Computed values

Crystal  Space group  Case  Theory  Cell volume per atom [Å3/atom]  observed
ordered Cd0.5Hg0.5Te  R3m, #160  uniaxial [1-100] strain of -1%  Stillinger-Weber (force field)  33.7  -
Rb2TeBrF6  Fm-3m, #225  -  optB88-vdW  23.6  -
GeC3  P-6m2, #187  -  r2SCAN+rVV10  13.2  -
Ge2Sc2Te5  Cm, #8  -  DFT-LDA  27.5  -
SnGe5N8  F-43m  -1.6% uniaxial strain along [001]  PET-MAD-S 1.6 (machine-learned potential)  10.4  -
NbSbBr  R3m, #160  -  PBE+D3(BJ)  23.8  -
CdTe (cadmium(II) telluride)  -  under biaxial strain of -1% in the (111) plane  bond-order (force field)  33.7  unstrained CdTe (F-43m): volume 34.01 Å³/atom (diffraction)
ZrP2 (zirconium diphosphide)  P6/mmm, #191  -  PET-OMAD-S (machine-learned potential)  15.9  ZrP2 (Pnma): volume 16.69 Å³/atom (diffraction)
Ce2BiO2  I4/mmm  -1.5% biaxial strain in the (100) plane  PET-OMat-S (machine-learned potential)  20.9  unstrained Ce2BiO2 (I4/mmm): volume 22.35 Å³/atom (diffraction)
Ga3AlO6  Cm  -1.5% biaxial strain in the (001) plane  DFT (PBEsol)  10.0  -
CsO3Cl  P21/m  -  DFT (PBEsol)  22.1  CsO3Cl (R3m): volume 19.67 Å³/atom (298 K, diffraction)
AlB3N4  Imm2, #44  at p = 2 GPa  r2SCAN+D3(BJ)-ATM  9.9  -
ordered SrS0.5Te0.5  R-3m, #166  -  PET-OMat-S (machine-learned potential)  32.6  -
Nb6CP5  P2/m, #10  at p = 3 GPa  CHGNet 0.3.0 (machine-learned potential)  15.4  -
rock-salt lead monoselenide  Fm-3m, #225  -  DFT (r2SCAN)  29.4  volume 28.71 Å³/atom (diffraction)
MnAs2O6  P-31m, #162  -  RPBE  11.4  -